Computed values

## ordered GaAs0.2Sb0.8 [R3m]
r²SCAN+SOC results
volume: 27.6 Å³/atom

## Ti6Ga2O [P-3m1]
MACE-MPA-0 (machine-learned potential) results
remark: doubtful: the cell is unstable against strain in DFT
shear modulus (Hill average): 66.42 GPa
Young's modulus (Hill average): 173.1 GPa
elastic constant C11: 223.8 GPa
elastic constant C12: 115.3 GPa
elastic constant C13: 94.27 GPa
elastic constant C33: 263.4 GPa

## AsCaClZn [R-3m]
DFT (r2SCAN) results
remark: doubtful: it includes the strain energy of another functional's geometry
formation energy: -1.51 eV/atom

## Ni2Ge (dinickel germanide) [P63/mmc], (11-20) plane strained biaxially by +0.5%
DFT-PBEsol results
volume: 11.5 Å³/atom

## Al4Au4TiZr3 [C2/m]
PET-OMat-S (machine-learned potential) results
formation energy: -0.60 eV/atom

## Ni2PtAl3 [Cmmm], on the lattice of Ni2CuAl3
EAM (force field) results
lowest optical phonon at the zone centre (negative if imaginary): -50.00 cm⁻¹

## Ba5S2Se4Sr [C2/m]
DFT (r2SCAN) results
computed smallest direct gap: 2.565 eV

## GeTiV [P4/nmm]
DFT-PBEsol results
density of states within about 0.2 eV of the Fermi level: 0.539 states/eV per atom
elastic constant C11: 188.0 GPa
elastic constant C12: 196.7 GPa
elastic constant C13: 93.86 GPa
elastic constant C33: 335.8 GPa
elastic constant C44: 91.46 GPa

## Sc2As [P-62m]
DFT (r2SCAN) results
remark: doubtful
resistivity from phonons at 300 K (in the basal plane): 218.0 μΩ cm
resistivity from phonons at 300 K (along c): 96.12 μΩ cm
electron-phonon coupling constant λ: 0.755
electrons' mean free path at 300 K: 1.456 nm

## Ba2MnO6Te [Fm-3m]
hybrid DFT (HSE06) results
remark: not the ground state
volume: 13.9 Å³/atom
measured: volume = 13.91 Å³/atom (diffraction)

## BInPSb [P21/m]
DFT (r2SCAN) results
remark: doubtful: it relaxed to a cell whose proportions differ from the given one's by over 8%
formation energy: 0.20 eV/atom

## NbPt2 [Immm]
PBEsol+DMFT results
largest lasting moment of a d shell in the paramagnet: 0.074 μB
largest instantaneous moment of a d shell: 1.717 μB
mass enhancement of the quasiparticles: 1.057

## KScTe2 [P-3m1]
DFT (LDA) results
mean electron effective mass: 0.63 m_e

## HfVInC [P-3m1], on the lattice of TiVInC
hybrid DFT (HSE06) results
computed band gap: 0.00 eV

## Be2F5Rb [C2]
PET-MAD-S 1.6+D3(BJ) (machine-learned potential) results
formation energy: -3.46 eV/atom

## Ba3LaO4 [C2/m], (001) plane strained biaxially by -1.5%
HISS results
density of states within about 0.2 eV of the Fermi level: 0.208 states/eV per atom
energy relative to the unstrained cell: 4.765 meV/atom
mean in-plane stress, positive in tension: -2.690 GPa

## Ge2TiV2W [P4mm]
hybrid DFT (HSE06) results
formation energy: -0.41 eV/atom

## Br4Cl2Cs2Ti [I4/mmm]
mTASK results
remark: doubtful
hole mass (harmonic mean over directions): 1.486 m_e

## TiPt2SSe5 [P3m1]
GFN1-xTB (tight binding) results
remark: doubtful: it relaxed to a cell whose proportions differ from the given one's by over 8%; without LO-TO splitting
highest zone-center phonon frequency: 265 cm-1

## H3IO [R3m]
sX-LDA results
remark: doubtful: it relaxed to a cell whose proportions differ from the given one's by over 8%
volume: 15.3 Å³/atom

## Ga5InP5Sb [P3m1], (0001) plane strained biaxially by -1.2%
hybrid DFT (HSE06) results
volume: 22.2 Å³/atom

## BiTe3 [P4/mmm]
DFT-PBEsol results
remark: doubtful
density of states within about 0.2 eV of the Fermi level: 0.551 states/eV per atom

## F6Mg2Sr [P-31m]
DFT (LDA) results
elastic constant C13: 60.85 GPa
elastic constant C33: 95.64 GPa
elastic constant C44: 47.97 GPa
Poisson's ratio (Hill average): 0.314
longitudinal speed of sound in a polycrystal: 5.934 km/s
transverse speed of sound in a polycrystal: 3.092 km/s

## MoSe3TeZr [P3m1]
HSE03 results
computed band gap: 0.00 eV